We ran r²SCAN on HfMoTi2O8 (Pmmm) and found that its largest local magnetic moment (spin contribution) is 1.683 μB.

We ran GGA-PBE on MnZnOS (P3m1) (uniaxially strained by -0.75% along [0001]) and found that its largest local magnetic moment (spin contribution) is 4.423 μB, its ΔE vs. the undeformed cell is 0.332 meV atom⁻¹ and its stress along the uniaxial loading direction (positive for tension) is -0.779 GPa.

As measured, unstrained MnPS3 (C2/m) has an ordered moment of 4.43 μB (for Mn, by neutron diffraction). We ran rev-vdW-DF2 on MnPS3 (C2/m) (uniaxially strained by -0.75% along [010]) and found that its largest local magnetic moment (spin contribution) is 4.151 μB, its ΔE vs. the undeformed cell is 0.358 meV atom⁻¹ and its stress along the uniaxial loading direction (positive for tension) is -0.678 GPa.

We ran PBE+D3(BJ) on Ruddlesden–Popper Sr3Co2O5Cl2 (remark: doubtful) and found that its largest local magnetic moment (spin contribution) is 1.268 μB.

When CsTiBr3 (P63/mmc) (+3% biaxial strain parallel to (0001)) is calculated with r²SCAN (remark: doubtful: the k-mesh, or the interpolation on it, may be too coarse), the largest local magnetic moment (spin contribution) is 1.131 μB.

When MoWO5 (Amm2) is calculated with GGA-PBE (remark: doubtful), the largest local magnetic moment (spin contribution) is 0.394 μB.

We ran DFT-LDA on Fe4C (Pm-3m) (ferromagnetic configuration) and found that its largest local magnetic moment (spin contribution) is 2.665 μB.

We ran PBE+U on Mg8GdNi4 (I4/mmm) and found that its largest local magnetic moment (spin contribution) is 7.000 μB.

When Na2CuF4 (P21/c) (+3% uniaxial strain along [010], other dimensions held) is calculated with GGA-PBE, the largest local magnetic moment (spin contribution) is 0.709 μB, the ΔE vs. the undeformed cell is 1.476 meV atom⁻¹ and the stress along the uniaxial loading direction (positive for tension) is 1.762 GPa.

When Gd4Ni13C4 (Cmmm) is calculated with PBE+U, the largest local magnetic moment (spin contribution) is 6.910 μB.

Experiment gives FeF2 (P42/mnm) an ordered moment of 4 μB (for Fe, 23 K). When rutile FeF2 (P42/mnm) is calculated with GGA-PBE, the largest local magnetic moment (spin contribution) is 3.313 μB.

We ran HSE03 on VCuBr2F (P2/m) and found that its largest local magnetic moment (spin contribution) is 2.676 μB.

In experiments on unstrained MnO (NaCl type, rhombohedrally distorted, R-3m), the ordered moment is 4.7 μB (for Mn). We ran PBEsol+U on MnO (R-3m) (-3% biaxial strain parallel to (0001)) and found that its largest local magnetic moment (spin contribution) is 4.497 μB.

We ran PBE+U on Ca3CoSi2O8 (C2/c) and found that its largest local magnetic moment (spin contribution) is 2.750 μB.

When MnFeO3 (R3c) is calculated with GGA-PBEsol (remark: not the ground state), the largest local magnetic moment (spin contribution) is 3.730 μB.

We ran GGA-PBE on ordered MnSe0.5Te0.5 (P2/m) (uniaxially strained by -3% along [001]) and found that its largest local magnetic moment (spin contribution) is 4.034 μB, its ΔE vs. the undeformed cell is 7.647 meV atom⁻¹ and its stress along the uniaxial loading direction (positive for tension) is -3.644 GPa.